{"formula": "tetragonal Y₈Si₅C", "sg": "I4̄, tetragonal", "case": "+1.2% (001) biaxial strain", "xc": "HSEsol", "calculated band gap [eV]": 0.00}
{"formula": "CaWO4", "sg": "P2/c", "case": "-0.8% biaxial strain in the (100) plane", "xc": "TASK", "calculated band gap [eV]": 4.34}
{"formula": "CsVS2", "sg": "C2/c", "case": "-2% uniaxial strain along [010]", "xc": "PBEsol+DMFT", "calculated band gap [eV]": 0.00}
{"formula": "ε-InSe", "case": "-1% [0001] uniaxial strain", "xc": "HSE06+D3", "calculated band gap [eV]": 1.13, "measured": "unstrained InSe (P-6m2): band gap 1.31 eV (4 K, near-band-edge photoluminescence peak)"}
{"formula": "tetragonal InAgCu₂Sn₈", "sg": "I4/mmm, tetragonal", "xc": "optB86b-vdW", "calculated band gap [eV]": 0.00}
{"formula": "tetragonal KLiZnSe₂", "sg": "I4̄m2, tetragonal", "case": "cell parameters taken from KLiZnS₂", "xc": "HSE", "calculated band gap [eV]": 3.29}
{"formula": "hexagonal diamond Si", "sg": "P6₃/mmc, hexagonal", "case": "(112̄0)-plane biaxial strain: +2%, cell clamped out of plane", "xc": "GW (G0W0 from r2SCAN)", "calculated band gap [eV]": 0.99, "measured": "unstrained Si (4-layer polytype, P63/mmc): band gap 1.2 eV (optical transmission)"}
{"formula": "Y3InO", "sg": "Pm-3m", "xc": "HISS", "calculated band gap [eV]": 0.00}
{"formula": "tetragonal Cu₂AlBSe₄", "sg": "I4̄, tetragonal", "case": "+1.5% [001] uniaxial strain", "xc": "HSEsol", "calculated band gap [eV]": 2.67}
{"formula": "CdZn3Se4", "sg": "Pm", "xc": "evGW@r2SCAN", "calculated band gap [eV]": 2.51, "measured": "CdZn3Se4 (alloy, F-43m): band gap 2.46 eV (film, 15 K, photoluminescence)"}
{"formula": "Ba3Sr5Ge16", "sg": "Pm", "xc": "HSE", "remark": "doubtful: the cells may differ in a second way, such as a distortion that only some of them made, so their differences needn't come from the stated change", "calculated band gap [eV]": 0.69}
{"formula": "orthorhombic ScZn₂GaAl", "sg": "Imm2, orthorhombic", "xc": "AM05", "calculated band gap [eV]": 0.00}
{"formula": "tetragonal SrGaP", "sg": "P4/nmm, tetragonal", "xc": "GGA-PBEsol", "calculated band gap [eV]": 0.00}
{"formula": "trigonal PdNi₂InSb", "sg": "P3m1, trigonal", "case": "under 7.5 GPa pressure", "xc": "mBEEF", "calculated band gap [eV]": 0.00}
{"formula": "tetragonal ordered Ba₀.₅Sr₀.₅ZrO₃", "sg": "I4̄2m, tetragonal", "xc": "evGW0@r2SCAN", "calculated band gap [eV]": 5.43}
{"formula": "TaTiVN3", "sg": "P3", "xc": "HISS+SOC", "calculated band gap [eV]": 0.00}
{"formula": "Ga2PAs", "sg": "Pmn21", "case": "on the lattice of In2PAs", "xc": "HISS", "calculated band gap [eV]": 0.37, "measured": "unstrained Ga2PAs (alloy, F-43m): band gap 2.0 eV (300 K)"}
{"formula": "orthorhombic HfNbTi₂N₄", "sg": "Cmmm, orthorhombic", "xc": "rSCAN", "calculated band gap [eV]": 0.00}
{"formula": "SbAsO4", "sg": "I41md", "xc": "PBEsol+SOC", "calculated band gap [eV]": 0.76}
{"formula": "rhombohedral ScAuO₂", "sg": "R3̄m, rhombohedral", "xc": "MN12-SX", "calculated band gap [eV]": 3.12}
{"formula": "tetragonal Sr₂Au₂CoO₂S₂", "sg": "I4/mmm, tetragonal", "xc": "HISS", "remark": "doubtful", "calculated band gap [eV]": 0.31}
{"formula": "rhombohedral RbSbTe₂", "sg": "R3m, rhombohedral", "xc": "r²SCAN", "calculated band gap [eV]": 0.85}
{"formula": "cubic ordered Sn₀.₁₂₅Si₀.₈₇₅C", "sg": "F4̄3m, cubic", "xc": "HSE", "calculated band gap [eV]": 2.24}
{"formula": "tetragonal Cd₂MgS₂Te", "sg": "I4̄m2, tetragonal", "xc": "GGA-PBEsol", "calculated band gap [eV]": 0.92}